Calculated properties

TiVGe4 (space group F222), uniaxial [100] strain of +1.6% | DFT-PBE | average volume per atom 15.7 Å3/atom
ordered Hf0.5Zr0.5MoN2 (space group Pmm2), biaxial ε∥ = -1%, (001) plane | DFT-PBEsol | electronic DOS in a window of about ±0.2 eV centered on the Fermi energy 0.309 states/eV per atom | energy relative to the unstrained structure 4.386 meV/atom | mean in-plane stress σ∥ (positive = tensile) -6.634 GPa
Zn3S2Se (space group P3m1) | DFT-PBEsol | formation energy -0.75 eV per atom
fcc cobalt, moments aligned ferromagnetically | DFT-r2SCAN | average volume per atom 10.8 Å3/atom [experimental value: Co (Fm-3m): volume = 11.13 Å³/atom (diffraction)]
rhombohedral germanium telluride, at 4.5 GPa | DFT-r2SCAN | average volume per atom 25.2 Å3/atom [experimental value: GeTe (Fm-3m) at ambient pressure: volume = 27.27 Å³/atom (diffraction)]
ZnSn3O4 (space group P4mm) | rVV10 | minimum optical phonon frequency ω_min at the Γ point (imaginary modes negative) 29.29 cm^-1
ordered YGaAl0.5In0.5N3 (space group P1), biaxial ε∥ = -0.8%, (001) plane | DFT-r2SCAN | calculated band gap 2.57 eV
ordered Ge0.5Si2.5N4 (space group I-4) | DFT-HSE06 | calculated band gap 5.13 eV
GeBiSbTe4, two-dimensional crystal | DFT-PBE | electron band mass 0.09 m_e
Na6Cl5I (space group Cmmm) | PET-MAD-S 1.6 (machine-learned potential) (remark: without LO-TO splitting) | top zone-centre optical mode 254 cm^-1
manganese (space group I4/mmm), at 6 GPa | DFT-PBEsol | crystal density 8.980 g cm⁻³ | average nearest-neighbor distance 2.431 Å | shortest Mn–X distance (X any atom) 2.431 Å [experimental value: Mn (I-43m) at ambient pressure: density = 7.32 g/cm³]
corundum-type In2O3 (space group R-3c), -2% biaxial strain in the (0001) plane | DFT-PBE | minimum optical phonon frequency ω_min at the Γ point (imaginary modes negative) 119.1 cm^-1
indium monoselenide, two-dimensional crystal | DFT-r2SCAN | ionization potential (IP) 6.24 eV
ZrTa3Si4 (space group Cmc2_1) | MACE-MPA-0 (machine-learned potential) (remark: without LO-TO splitting) | top zone-centre optical mode 441 cm^-1
CoPdNi6 (space group P4/mmm) | PET-OMat-S (machine-learned potential) | elastic stiffness constant C44 118.5 GPa | ν_VRH 0.305 | vL (polycrystal) 5.741 km/s | polycrystalline shear wave velocity 3.038 km/s | θD from elastic constants 449.2 K
ordered CdS0.2Te0.8 (space group R3m) | PBEsol0 | calculated smallest valence-to-conduction band gap at the same k-point 1.709 eV
cubic CsPbBr3 (space group Pm-3m) | DFT-PBE | formation energy -1.40 eV per atom
ordered TaGa0.5Al0.5 (space group Pmmm) | PW91 | electronic DOS in a window of about ±0.2 eV centered on the Fermi energy 0.388 states/eV per atom | mean Fermi speed 5.700 10⁵ m/s
PbZnSiSe4 (space group I-4) | DFT-r2SCAN | average volume per atom 29.0 Å3/atom
Na3BN2 (space group P21/c), -0.8% biaxial strain in the (100) plane | PET-OMat-S (machine-learned potential) | energy relative to the unstrained structure 0.484 meV/atom | mean in-plane stress σ∥ (positive = tensile) -0.684 GPa
ordered Si0.75Ge0.25O2 (space group P2) | DFT-PBEsol | reciprocal of the direction-averaged inverse hole effective mass 1.045 m_e
alpha-lithium aluminate (space group R-3m), biaxial ε∥ = -1.2%, (0001) plane | GW (G₀W₀@PBEsol) | calculated band gap 9.64 eV
Pb4GeCSn2 (space group Pm) | DFT-PBEsol | formation energy 0.41 eV per atom
Ga2AlP3 (space group P3m1) | DFT-PBEsol | unit-cell parameter a 3.853 Å | lattice constant c 9.435 Å | crystal density 3.551 g cm⁻³ | average nearest-neighbor distance 2.357 Å | minimum first-shell distance around Al 2.360 Å | d_max from Al to its first coordination shell 2.367 Å
CePd2Ga2 (space group P4/nmm), +0.75% biaxial strain in the (110) plane | DFT-PBEsol | spin polarization P close to the Fermi level 46.85 % | max. atomic spin moment ms 0.570 μB | energy relative to the unstrained structure 0.160 meV/atom | mean in-plane stress σ∥ (positive = tensile) 0.406 GPa
KLaHf2O6 (space group Amm2), at 4 GPa | PBE0@PBE | calculated band gap 6.10 eV
ordered NiGe0.5Si0.5 (space group P2_1/m), biaxial ε∥ = +1.6%, (100) plane | RPBE | electronic DOS in a window of about ±0.2 eV centered on the Fermi energy 0.359 states/eV per atom | mean in-plane stress σ∥ (positive = tensile) 2.989 GPa
YInGa2O6 (space group Cm) | GW (G₀W₀@PBE) | calculated band gap 3.30 eV
SnSiO4 (space group F-43m) | SevenNet-l3i5 (machine-learned potential) | G_VRH 21.03 GPa | VRH Young's modulus 58.89 GPa | elastic stiffness constant C11 112.9 GPa | elastic stiffness constant C12 91.05 GPa | elastic stiffness constant C44 32.56 GPa | ν_VRH 0.400
Ba2LuNi3O7 (space group Pmmm) | PBE+U | unit-cell parameter a 3.841 Å | unit-cell edge length b 3.962 Å | lattice constant c 11.43 Å
TaTiN2 (space group P-6) | MACE-MPA-0 (machine-learned potential) | B0 273 GPa
Mo4S4Se3Te (space group P3m1), +2.25% biaxial strain in the (0001) plane | PET-OMAD-S+D3(BJ) (machine-learned potential) | energy relative to the unstrained structure 13.81 meV/atom | mean in-plane stress σ∥ (positive = tensile) 5.260 GPa